MACE-MPA-0 (machine-learned potential) gives CsLuHf2O6 in Pmm2 a minimum optical phonon frequency ω_min at the Γ point (imaginary modes negative) of -28.09 cm^-1.

PBE gives rhombohedral Ga4P2AsSb in R3m, no. 160 a lattice parameter a of 4.063 Å, a unit-cell edge length c of 39.91 Å, a volumetric mass density of 4.693 g cm⁻³ and an average nearest-neighbor distance of 2.439 Å.

PBE predicts that hexagonal ErMn6Sn6 in P6/mmm, no. 191 has a volume of 17.7 Å³/atom.

r²SCAN+D4 gives Sr in Fm-3m a Hill shear modulus of 5.90 GPa, a polycrystalline Young's modulus (Hill) of 15.38 GPa, an elastic constant C11 of 16.13 GPa, an elastic constant C12 of 11.58 GPa, an elastic constant C44 of 10.92 GPa and a VRH Poisson's ratio of 0.304. When it is measured, the shear modulus is 6.2 GPa (α (fcc)), the Young's modulus is 15.69 GPa (polycrystal, 298 K), the C11 is 17 GPa (from measured phonon spectra), the C12 is 12.04 GPa (from measured phonon spectra), the C44 is 9.9 GPa (from measured phonon spectra) and the Poisson's ratio is 0.28 (α (A1), 298 K).

r²SCAN predicts that Sn2TeS in P4/mmm (on the lattice of Pb2TeS) has a K0 of 35 GPa.

PBE predicts that TaN in Fm-3m (on the lattice of ZrN) has an elastic constant C44 of 34.48 GPa, a VRH Poisson's ratio of 0.353, a longitudinal wave velocity of the polycrystalline aggregate of 4.444 km/s, a vt (polycrystal) of 2.118 km/s and an elastic Debye temperature θD of 308.7 K.

PET-MAD-S 1.6 (machine-learned potential) predicts that cubic ordered W0.5Mo0.5O3 in Fm-3m, no. 225 has a volume of 13.6 Å³/atom.

LDA predicts that ZnCdSn2O6 in R3 (+3.6% uniaxial strain along [0001], other dimensions held) has an E_strained − E_unstrained of 8.194 meV/atom and an applied uniaxial stress (σ > 0 for tension) of 6.507 GPa.

r²SCAN gives tetragonal Sr2TiSnO6 in P4/mmm, no. 123 a volume of 12.7 Å³/atom.

LDA predicts that trigonal YVZr2 in P3m1, no. 156 (on the lattice of YHfZr2) has a DOS near EF (about ±0.4 eV) of 1.486 states/eV per atom, a spin polarisation in the vicinity of the Fermi level of 6.21 % and a highest spin magnetic moment among all atomic sites of 1.359 Bohr magnetons.

PBE predicts that rhombohedral CoNi2Cu in R3m, no. 160 (+1.2% uniaxial strain along [11-20]) has a volume of 11.2 Å³/atom.

PBE predicts that tetragonal Na5NiSO2 in P4/mmm, no. 123 has a volumetric mass density of 2.299 g cm⁻³, an average nearest-neighbor distance of 2.213 Å, a lattice parameter a of 4.606 Å, a unit-cell edge length c of 8.091 Å and a mean Ni-site bond distance (CN = 2) of 1.771 Å. When it is measured, a = 4.582, c = 8.141 Å (diffraction).

r²SCAN gives monoclinic Sn3TeSSe4 in Cm, no. 8 an electron effective mass of 0.29 m₀.

PBE gives ZrPt in Pm-3m a DOS near EF (about ±0.2 eV) of 1.012 states/eV per atom.

PET-OMAD-S (machine-learned potential) gives rhombohedral ordered Zn0.5Hg0.5Te in R3m, no. 160 (+2% biaxial strain in the (0001) plane, other dimensions held) (remark: without LO-TO splitting) a highest-frequency Γ mode without LO–TO splitting of 167 cm^-1.

MACE-MPA-0 (machine-learned potential) predicts that tetragonal ordered Sn0.5Si0.5C in P-4m2, no. 115 (-1.5% biaxial strain in the (110) plane) (remark: without LO-TO splitting) has a highest-frequency Γ mode without LO–TO splitting of 651 cm^-1.

GFN1-xTB (tight binding) gives tetragonal Ge2Si in I4/mmm, no. 139 a volume of 21.1 Å³/atom.

PBEsol predicts that monoclinic In6P5Sb in Cm, no. 8 (-0.5% uniaxial strain along [100]) has an E_strained − E_unstrained of 0.118 meV/atom and an applied uniaxial stress (σ > 0 for tension) of -0.280 GPa.

PBE predicts that Cd2InVO6 in C2/m (+2% uniaxial strain along [001], other dimensions held) has a calculated energy band gap of 1.20 eV.

PBEsol gives rutile SnO2 in P42/mnm, no. 136 an electron effective mass of 0.18 m₀. Measurements on it find an electron mass of 0.3 m_e (density-of-states).

vdW-DF-C09 gives orthorhombic Ga2NP in Amm2, no. 38 (remark: doubtful: it relaxed to a cell whose proportions differ from the given one's by over 8%) a volume of 16.0 Å³/atom.

PBEsol+D3(BJ) predicts that Cd4MgSe5 in I-4m2 has an elastic Debye temperature θD of 181.9 K.

vdW-DF-cx gives D022 TiAl3 in I4/mmm a volume of 15.8 Å³/atom.

PET-OMat-S (machine-learned potential) predicts that hexagonal Au2Cu2InAl in P-6m2, no. 187 has a volume of 16.1 Å³/atom.

SevenNet-l3i5 (machine-learned potential) gives monoclinic RuCo2NiSi8 in P2/m, no. 10 (-2.4% biaxial strain in the (100) plane) a volume of 13.3 Å³/atom.

PBEsol gives tetragonal Hf2GeSiO8 in I-4, no. 82 (remark: doubtful) a harmonic mean of the directional hole effective masses of 1.428 m₀.

r²SCAN gives orthorhombic Ru3RhCo2Al6 in Cmmm, no. 65 (+1.6% biaxial strain in the (001) plane) (remark: doubtful) an E_strained − E_unstrained of 8.182 meV/atom.

r²SCAN gives CoAl2O4 spinel (remark: not the ground state) a highest spin magnetic moment among all atomic sites of 2.647 Bohr magnetons. In the lab, CoAl2O4 (Fd-3m) shows an ordered moment of 1.9 μB (spinel, for Co, 3 K, neutron powder diffraction).

PET-OMat-S (machine-learned potential) predicts that TlVCSn in P3m1 has a volume of 21.1 Å³/atom.

LDA predicts that TaMoS3Te in P3m1 has a volume of 19.0 Å³/atom.

PBEsol gives hexagonal LaYH6O6 in P-6, no. 174 (remark: without LO-TO splitting) a highest-frequency Γ mode without LO–TO splitting of 3660 cm^-1.

B3LYP+D3(BJ) gives zinc-blende CdTe in F-43m (+1.2% uniaxial strain along [001]) a calculated minimum direct band gap of 1.859 eV. Experiment gives unstrained CdTe (zinc blende, F-43m) a band gap of 1.5 eV.